When ordered InAl$_{0.5}$Ga$_{0.5}$O$_{3}$ in No. 8 (+1.5% biaxial strain in (001), no Poisson relaxation) is calculated with PBE0@PBE, the computed smallest direct gap is 4.347 eV.

When PdRu$_{3}$Si$_{4}$ (palladium ruthenium silicide) in No. 38 is calculated with DFT (PBEsol), the density is 8.205 g/cm³, the mean distance to the nearest neighbour is 2.425 Å, the lattice constant a is 2.907 Å, the lattice constant b is 7.007 Å, the lattice constant c is 10.37 Å and the mean distance from the Ru site to its 6 nearest neighbours is 2.482 Å.

We ran PBE0 on TiGeSiO$_{6}$ in No. 3 (-2.4% [001] uniaxial strain) and found that its computed band gap is 6.77 eV.

We ran DFT (PBEsol) on the Fe-Rh-Co compound Fe$_{4}$RhCo$_{3}$ in No. 123 (-2.4% biaxial strain parallel to (001)) and found that its density of states within about 0.2 eV of the Fermi level is 0.834 states/eV per atom, its spin polarisation near the Fermi level is -59.96 %, its largest spin moment on one atom is 2.788 μB, its energy relative to the unstrained cell is 8.678 meV/atom and its mean in-plane stress, positive in tension is -4.551 GPa.

We ran PET-OMat-S+D3(BJ) (machine-learned potential) on Hf$_{2}$ZrSSe$_{5}$ in No. 156 and found that its shear modulus (Hill average) is 28.41 GPa, its Young's modulus (Hill average) is 69.11 GPa, its elastic constant C11 is 121.5 GPa, its elastic constant C12 is 28.11 GPa, its elastic constant C13 is 12.63 GPa and its elastic constant C33 is 51.67 GPa.

We ran PBE0@PBE on alpha-germanium selenide (-4.5% [001] uniaxial strain, lateral dimensions fixed) and found that its computed smallest direct gap is 1.804 eV. As measured, unstrained GeSe (orthorhombic layered, Pnma) has a smallest direct gap of 1.21 eV (300 K, photoreflectance).

When the Ti-Fe-Ga compound Ti$_{2}$Fe$_{3}$Ga in No. 194 is calculated with DFT (PBE) (remark: doubtful), the magnetic moment is 0.54 μB per atom.

We ran DFT (r2SCAN) on alpha-molybdenum disilicide in No. 139 and found that its volume is 13.4 Å³ per atom. Experiment gives MoSi2 (I4/mmm) a volume of 13.42 Å³/atom (diffraction).

When ordered HgS$_{0.8}$Te$_{0.2}$ in No. 119 is calculated with DFT (PBE), the density is 7.245 g/cm³, the mean distance to the nearest neighbour is 2.636 Å, the lattice constant a is 4.349 Å, the lattice constant c is 30.51 Å and the mean distance from the Hg site to its 4 nearest neighbours is 2.659 Å.

We ran PBE+D3(BJ) on InGaAlAs$_{3}$ (indium gallium aluminum arsenide) in No. 156 and found that its volume is 24.7 Å³ per atom.

When CaMn$_{2}$Ge$_{2}$ (calcium manganese germanide) in No. 139 is calculated with DFT-LDA, the computed band gap is 0.00 eV.

When ScLuBiAlO$_{6}$ in No. 146 is calculated with SevenNet-l3i5 (machine-learned potential) (remark: without LO-TO splitting), the highest zone-center phonon is 653 cm⁻¹.

We ran DFT-LDA on Ge$_{2}$Ti$_{2}$Te$_{5}$ in No. 164 and found that its density of states within about 0.2 eV of the Fermi level is 0.756 states/eV per atom.

We ran DFT-LDA on CdNiO$_{2}$ (cadmium nickel oxide) in No. 156 and found that its density is 6.604 g/cm³, its mean distance to the nearest neighbour is 1.953 Å, its lattice constant a is 3.259 Å, its lattice constant c is 5.553 Å and its mean distance from the Ni site to its 4 nearest neighbours is 1.921 Å.

We ran rev-vdW-DF2 on ordered W$_{0.5}$Mo$_{0.5}$O$_{2}$ in No. 187 and found that its hole mass (harmonic mean over directions) is 0.495 m_e.

We ran PET-OMat-S (machine-learned potential) on Ge$_{2}$SnN$_{4}$ in No. 160 and found that its bulk modulus is 185 GPa.

When the Nb-Re compound NbRe$_{2}$ in No. 139 is calculated with optB88-vdW (remark: doubtful), the mean Fermi velocity is 5.825 10⁵ m/s.

When Ba$_{2}$ZrPbO$_{6}$ (barium zirconium lead oxide) in No. 123 (-1% [110] uniaxial strain) is calculated with DFT (PBEsol), the computed smallest direct gap is 0.806 eV.

When Li$_{3}$Os$_{3}$PdO$_{8}$ (lithium osmium palladium oxide) in No. 166 is calculated with SCAN (remark: doubtful: it includes the strain energy of another functional's geometry), the formation energy is -1.02 eV per atom.

When ordered Ge$_{0.25}$Sn$_{0.75}$ in No. 10 is calculated with optB88-vdW, the formation energy is 0.04 eV per atom.

When tungsten trioxide (WO$_{3}$) in No. 221 (+1% [001] uniaxial strain) is calculated with MACE-MPA-0 (machine-learned potential) (remark: without LO-TO splitting), the highest zone-center phonon is 573 cm⁻¹.

When VMoS$_{2}$Se$_{2}$ in No. 187 is calculated with DFT-LDA, the density of states within about 0.2 eV of the Fermi level is 0.463 states/eV per atom, the spin polarisation near the Fermi level is -3.48 % and the largest spin moment on one atom is 0.377 μB.

When In2PAs in P-4m2 is calculated with DFT (PBE), the bulk modulus is 54 GPa.

When Cs2Ag2TiS4 in P42/mcm is calculated with DFT-LDA (remark: doubtful: it includes the strain energy of another functional's geometry), the formation energy is -1.13 eV per atom.

We ran DFT (PBEsol) on Ga$_{2}$AlAs$_{3}$ (gallium aluminum arsenide) in No. 156 and found that its computed smallest direct gap is 0.722 eV.

When CuPt-ordered Ga$_{0.5}$Al$_{0.5}$As (-4.5% [0001] uniaxial strain) is calculated with DFT (PBE), the lowest optical phonon at the zone centre (negative if imaginary) is 60.54 cm⁻¹.

We ran DFT (r2SCAN) on ordered In$_{0.5}$Ga$_{0.25}$Al$_{0.25}$N in No. 6 (+1% [010] uniaxial strain) and found that its longest distance from Al to its first shell of neighbours is 1.992 Å and its mean transverse strain is -0.272 %.

When TiSeTe in No. 187 (keeping the MoSeTe lattice) is calculated with PW91, the computed band gap is 0.00 eV.

We ran Tersoff (force field) on zinc-blende GaN in F-43m (-1.2% biaxial strain in the (110) plane) and found that its lowest optical phonon at the zone centre (negative if imaginary) is 800.7 cm⁻¹.

We ran rSCAN on TiCrN$_{2}$ (titanium chromium nitride) in No. 166 and found that its magnetic moment is 0.51 μB per atom.

When SbInNi$_{2}$O$_{6}$ in No. 146 (+3% biaxial strain parallel to (0001)) is calculated with DFT (PBE), the largest spin moment on one atom is 1.455 μB. Experimentally, unstrained SbInNi2O6 (trigonal corundum-related Ni3TeO6 type, R3) has an ordered moment of 1.89 μB (for Ni, 1.7 K, neutron powder diffraction).

We ran PET-MAD-S 1.6 (machine-learned potential) on the Ba-Pb compound BaPb$_{3}$ in No. 166 (under +1.5% shear between [0001] and [11$\bar{2}$0]) and found that its energy relative to the unstrained cell is 0.357 meV/atom and its shear stress is 0.218 GPa.